B3LYP run on antifluorite Na2O, under uniaxial strain of +2.4% in the [111] direction finished: calculated smallest direct gap = 3.641 eV
DFT (LDA) run on Re4S2SeTe5 (P3m1, #156) finished: ΔH_f = 0.1 eV atom⁻¹
DFT-r2SCAN run on ordered W0.5Mo0.5Se2 (P-6m2, #187) finished: calculated smallest direct gap = 1.360 eV [experiment: W0.5Mo0.5Se2 (alloy, P63/mmc): smallest direct gap 1.56 eV (optical absorption at room temperature)]
DFT-r2SCAN run on Al2YLaO6 (I-42m, #121), -4.5% axial strain along [001] at fixed cross-section (remark: doubtful) finished: m_h* (harmonic average over directions) = 1.869 m0
DFT-PBE run on MoTa (Cmmm, #65) finished: transverse sound velocity v_t of the polycrystalline aggregate = 2.421 km/s, θ_D from the mean sound velocity = 315.6 K
PET-OMat-S (machine-learned potential) run on Fe2CoGa (P4/mmm) (remark: without LO-TO splitting) finished: highest-frequency Γ mode without LO–TO splitting = 271 cm-1
DFT-PBEsol run on HfMoN2 (P-6m2), at 3 GPa finished: atomic volume = 11 A^3/atom
RPBE run on YLaO3 (P3m1, #156) finished: atomic volume = 16 A^3/atom
DFT-PBEsol run on Al3Sc2YN6 (C2/m, #12), biaxial ε_∥ = -2%, (001) plane finished: calculated smallest direct gap = 1.657 eV
DFT-r2SCAN run on FeCrCa3O6 (R-3c, #167) finished: largest single-site spin moment (m_max) = 3.970 Bohr magnetons
DFT-PBEsol run on ZrSrO3 (Imma, #74), under +1.2% shear between [010] and [001] finished: strain-induced change in total energy = 0.475 meV/atom, shear stress component = 0.929 GPa
DFT-PBE run on Nb2CO (P-6m2), +1.5% shear strain between [11-20] and [1-100] finished: avg. NN distance r_NN = 2.245 Å, shortest O–neighbor distance in the first coordination shell = 2.295 Å, longest O bond length in the first coordination shell = 2.308 Å
revPBE run on HfZrC2 (Fd-3m) (remark: doubtful: it includes the strain energy of another functional's geometry) finished: energy relative to the ordered R-3m structure = -0.073 meV/atom
DFT-PBE run on B2 ZnTi, biaxial ε_∥ = +0.8%, (001) plane finished: atomic volume = 16 A^3/atom
DFT (LDA) run on Mn2BiSbO6 (R3, #146) finished: largest single-site spin moment (m_max) = 3.973 Bohr magnetons
DFT-PBEsol run on Hf3S5Se, free-standing 2D crystal, +0.75% in-plane biaxial strain finished: avg. NN distance r_NN = 2.544 Å, vertical height h between the lowest and highest atoms = 3.034 Å, shortest Se–neighbor distance in the first coordination shell = 2.667 Å, longest Se bond length in the first coordination shell = 2.667 Å
r2SCAN+D3(BJ) run on ordered Sn0.5Ge0.25Si0.25 (R3m, #160), under uniaxial strain of -3% in the [0001] direction finished: atomic volume = 28 A^3/atom
DFT-PBEsol run on ZnCd2Te3 (Imm2, #44), biaxial ε_∥ = -2%, (010) plane (remark: without LO-TO splitting) finished: highest-frequency Γ mode without LO–TO splitting = 182 cm-1
DFT-PBEsol run on NbTiCSi (R3m, #160) finished: ΔH_f = -0.7 eV atom⁻¹
GW (G0W0 from PBE) run on ScGaO3 (R3m, #160) finished: calculated smallest direct gap = 3.412 eV
DFT-HSE06 run on VWO4 (Cmmm, #65) finished: net magnetization = 0.4 μB per atom
HSE06@PBE run on HgMg2Se2S (Cmc21, #36) finished: calculated energy band gap = 2.5 eV
PBE+D3 run on Ga8Te3Se3S2 (Pm, #6) finished: atomic volume = 27 A^3/atom
DFT-PBEsol run on 15R-SiC finished: lowest zone-centre optic mode frequency (negative when imaginary) = 161.4 cm-1, direction-averaged optical dielectric constant = 7.185, directionally averaged long-wavelength refractive index = 2.680, birefringence (n_e − n_o) = 0.052 [experiment: electronic permittivity 6.52 (15R, in the basal plane, 300 K), refractive index 2.65 (15R, in the basal plane); SiC (15-layer polytype, R3m): size of the birefringence 0.0474 (doped, at 584 nm, interference fringes in a prism)]